DFT results

orthorhombic cobalt phosphoselenide (Pbca, #61), (001) slab, 11.1 Å slab
functional: HSE12
calculated minimum direct energy gap: 1.768 eV

monoclinic PbSn₅Se₆ (C2/m, #12)
functional: r2SCAN
length of lattice vector a: 7.402 Å
cell parameter along the b axis: 12.82 Å
cell length c: 7.399 Å
volumetric mass density: 6.397 g/cc
avg. NN distance rNN: 2.991 Å
angle between the a and c axes of the conventional cell: 109.5 deg

monoclinic In₂Ga₃PAs₄ (Cm, #8), neutral As vacancy defect (VAs) (next to 2 Ga and 2 In), 30 atoms/cell
functional: M05
remark: doubtful
M_tot per cell: 0.500 Bohr magnetons
max. atomic spin moment ms: 0.098 Bohr magnetons

Sn7Ge5Si4 (P1)
functional: CAM-B3LYP
calculated widest DOS gap near the Fermi level EF: 0.862 eV
calculated HOMO-LUMO energy gap ΔEHL: 0.862 eV

cupric molybdate-III (P1̄, #2), substitutional Co on the Cu site (CoCu), sublattice concentration 1/4
functional: r2SCAN
remark: not the ground state
M_tot per cell: 6 Bohr magnetons
max. atomic spin moment ms: 2.617 Bohr magnetons

monoclinic CsTaSBr₄ (C2, #5), (100) slab, 5.6 Å slab
functional: PBEsol
ionization potential (IP): 6.62 eV

Mg2Zr4CN (P-3m1), neutral N vacancy, 32-atom cell, from the pure elements
functional: PET-OMAD-S (machine-learned potential)
formation enthalpy: 4.43 eV

trigonal Ni₂In₃ (P3̄m1, #164), substitutional Cr on the In site (CrIn) (11-fold site), sublattice concentration 1/18
functional: HSE06
energy of substitution: 0.88 eV

hexagonal YbNi₅ (P6/mmm, #191)
functional: SOGGA
remark: 4f moments left out
average DOS within approximately ±0.4 eV of the Fermi level: 1.461 states/eV per atom
spin polarisation near the Fermi level: -36.08 %
max. atomic spin moment ms: 0.461 Bohr magnetons

monoclinic LaCN₂Cl (P2₁/m, #11)
functional: optPBE-vdW
Hill shear modulus: 36.00 GPa
E_VRH: 93.50 GPa
polycrystalline Poisson's ratio ν (Hill average): 0.299
longitudinal wave velocity of the polycrystalline aggregate: 5.359 km s⁻¹
transverse elastic wave velocity in the polycrystal: 2.872 km s⁻¹
Debye temperature from elastic constants: 376.5 K

triclinic Y₆Si₂SbTe₃ (P1̄, #2), neutral Sb on the Si site (SbSi), 36 atoms/cell
functional: PBEsol
average DOS within approximately ±0.4 eV of the Fermi level: 0.274 states/eV per atom

Rh3Sn (Pm-3m), (111) surface, 11.3 Å film
functional: r2SCAN
average DOS within approximately ±0.2 eV of the Fermi level: 0.959 states/eV per atom

ZrTiGe2O8 (Cmm2), B substituting for Ge (site 1 of 2), 1 in 4
functional: PBEsol
length of lattice vector a: 6.405 Å
cell parameter along the b axis: 6.506 Å
cell length c: 6.125 Å
average distance from the impurity site to the 6 nearest atoms: 2.030 Å
relative variation of the volume per atom: 1.501 %

Li6AsPS2Se6 (Cm)
functional: LAK
electron effective mass: 1.11 m0

B-ditantalum pentoxide (C2/c, #15)
functional: r2SCAN
calculated minimum direct energy gap: 3.791 eV
experiment: Ta2O5 (Amm2): band gap = 4.0 eV (powder, diffuse reflectance)

K4Mg4As2BiSb (I4mm)
functional: HSE06
calculated VBM–CBM gap: 1.44 eV